DFT results

GFN1-xTB (tight binding) run on WMoS4 (space group R3m), +3% biaxial strain in the (0001) plane finished: hole conductivity effective mass (directional harmonic mean) = 0.580 m_e, E_strain = 19.51 meV atom⁻¹, mean in-plane normal stress in the tension-positive convention = 5.840 GPa
BLYP run on fcc copper (remark: doubtful) finished: bulk modulus K = 117 GPa [experiment: bulk modulus 137 GPa]
LDA run on Cu7AuIn4 (space group P2/m), on the lattice of Ni7AuIn4 finished: electronic density of states near the Fermi level (within about 0.4 eV) = 0.219 states/eV per atom
MS2 run on bismuth oxyselenide (Bi2O2Se) (space group I4/mmm) finished: cell volume per atom = 18.3 A^3/atom [experiment: volume 18.49 Å³/atom (diffraction)]
CHGNet 0.3.0 (machine-learned potential) run on Hf3Pd (space group P63/mmc), at 5 GPa finished: cell volume per atom = 19.6 A^3/atom
PET-OMAD-S (machine-learned potential) run on Cd3Hg3S3TeSe2 (space group P31m) finished: cell volume per atom = 27.6 A^3/atom
vdW-DF-cx run on NiCuZn2 (space group Pmmm), +2.4% biaxial strain in the (010) plane finished: cell volume per atom = 12.0 A^3/atom
PBE run on NiMn (space group Amm2), at 15 GPa finished: electronic density of states near the Fermi level (within about 0.4 eV) = 1.252 states/eV per atom, maximum spin magnetic moment on a single atom = 1.572 μB
PBEsol run on HfZrTi2Se8 (space group Pmm2) finished: theoretical density = 5.570 g/cc, ⟨dNN⟩ = 2.527 angstrom, unit cell dimension a = 3.614 angstrom, unit-cell parameter b = 5.200 angstrom, c-axis lattice parameter = 15.82 angstrom, ⟨d⟩ from the Se site to its 2 NNs = 2.554 angstrom
SevenNet-0+D3(BJ) (machine-learned potential) run on SnSi3O8 (space group C2), at 5 GPa finished: cell volume per atom = 12.3 A^3/atom
PBE+D3(BJ) run on WVS2Te2 (space group P3m1), +3% biaxial strain in the (0001) plane finished: unit cell dimension a = 3.426 angstrom, c-axis lattice parameter = 12.45 angstrom, theoretical density = 7.268 g/cc, ⟨dNN⟩ = 2.511 angstrom, shortest bond length from V to its first coordination sphere = 2.368 angstrom, maximum distance from V to its first-shell neighbors = 2.368 angstrom
revPBE run on HgZnGa4S8 (space group C2), at 6 GPa finished: me* = 0.21 m_e
vdW-DF-cx run on Ga4Te3Se (space group P3m1), +2% uniaxial strain along [0001] finished: calculated energy band gap = 0.56 eV
PBEsol run on TiMoN2 (space group P-6m2) finished: formation enthalpy = -1.12 eV atom⁻¹
PBEsol run on Pr2CuS4 (space group I4/mmm) finished: electronic density of states near the Fermi level (within about 0.2 eV) = 2.355 states/eV per atom, near-EF spin polarization = 95.31 %, maximum spin magnetic moment on a single atom = 1.891 μB
SevenNet-0 (machine-learned potential) run on Ga4Se3Te3 (space group Cm) (remark: doubtful: it includes the strain energy of another functional's geometry) finished: formation enthalpy = -0.25 eV atom⁻¹
GFN1-xTB (tight binding) run on fluorite-type cobalt disilicide (remark: without LO-TO splitting) finished: highest optical phonon frequency at Γ = 337 1/cm
PET-OMat-S (machine-learned potential) run on RuCo2NiSi8 (space group R3m), +1.5% biaxial strain in the (0001) plane finished: E_strain = 3.205 meV atom⁻¹, mean in-plane normal stress in the tension-positive convention = 2.619 GPa
HSE06 run on VSSe, sheet, +1% biaxial strain in its plane finished: calculated energy band gap = 0.80 eV
SevenNet-0 (machine-learned potential) run on K5NI2 (space group P4/mmm) finished: formation enthalpy = -0.58 eV atom⁻¹
PBE run on GeSi2 (space group C2/m), -1.5% uniaxial strain along [100] finished: cell volume per atom = 21.3 A^3/atom
PET-MAD-S 1.6 (machine-learned potential) run on Hf2Ta3C5 (space group C2/m) finished: formation enthalpy = -0.91 eV atom⁻¹
revPBE run on SnPbGe2 (space group R3m), +1% uniaxial strain along [0001], other dimensions held finished: electronic density of states near the Fermi level (within about 0.2 eV) = 0.117 states/eV per atom
MACE-MPA-0 (machine-learned potential) run on WMoGe2Si2 (space group P4/mmm) finished: G_VRH = 153.3 GPa, isotropic Young's modulus in the Voigt–Reuss–Hill (VRH) scheme = 367.1 GPa, elastic modulus C11 = 409.0 GPa, elastic modulus C12 = 122.7 GPa, elastic modulus C13 = 89.69 GPa, elastic modulus C33 = 396.9 GPa